Experiment gives BeS (F-43m) a = 4.865 Å (sphalerite, 298 K). Calculations on zincblende beryllium sulfide in F-43m, no. 216 with r²SCAN+D4 yield an a of 4.852 Å. Experimentally, CuCrO2 (R-3m) has a C11 of 242 GPa (experimental value quoted from Aktas et al.). Calculations on CuCrO2 in R-3m with PBE+D3 yield a modulus of elasticity in shear (isotropic) of 51.2 GPa, an isotropic Young's modulus of 138 GPa, an aggregate Poisson's ratio of 0.351, an elastic tensor component C11 of 193 GPa, an elastic tensor component C12 of 75.0 GPa and an elastic tensor component C13 of 144 GPa. When CdSiO3 (P21/c) is measured, the volume is 12.62 Å³/atom (293 K, diffraction). With optB88-vdW, we obtain for CdSiO3 in P21/c a cell volume per atom of 12.9 Å3/atom. As measured, Pb3Sc5 (P63/mcm) has a = 8.467, c = 6.158 Å (diffraction). With HSEsol, we obtain for Pb3Sc5 in P63/mcm, no. 193 an a of 8.418 Å and a cell length c of 6.118 Å. Calculations on lithium oxide in Fm-3m, no. 225 (at the r²SCAN equilibrium geometry) with DD-RSH-CAM yield a calculated minimum direct band gap of 9.55 eV. Experimentally, HgBaSe2 (Pmc21) has a = 4.358, b = 14.881, c = 7.59 Å (153 K, diffraction, on the paper's own axes). With vdW-DF-cx, we obtain for HgBaSe2 in Pmc21, no. 26 an a of 4.361 Å, a unit-cell edge length b of 14.801 Å and a cell length c of 7.552 Å. In the lab, CdYb2S4 (Fd-3m) shows a volume of 24.24 Å³/atom (diffraction). Calculations on CdYb2S4 thiospinel with vdW-DF3-opt2 yield a cell volume per atom of 24.4 Å3/atom. Experimentally, BN (F-43m) has a band gap of 6.0 eV (cubic, uncertainty 0.5 eV, X-ray emission spectra). With DFT-PBE, we obtain for zincblende boron nitride a calculated energy gap of 4.46 eV. With BLYP, we obtain for copper(II) metaarsenite in P42/mbc, no. 135 (remark: it relaxed far from the starting structure) a formation energy per atom of -1.04 eV per atom. With DFT-HSE06, we obtain for terbium iron garnet in Ia-3d, no. 230 (remark: 4f levels left out) a calculated minimum direct band gap of 3.32 eV. In the lab, MgSiO3 (R-3) shows a volume of 8.75 Å³/atom (diffraction). Calculations on akimotoite (magnesium metasilicate) in R-3, no. 148 with HSE06+D3 yield a cell volume per atom of 8.5 Å3/atom. Experimentally, CdCr2Se4 (Fd-3m) has a volume of 22.07 Å³/atom (diffraction). With r²SCAN, at 300 K with vibrations, we obtain for spinel cadmium chromium selenide a cell volume per atom of 22.8 Å3/atom.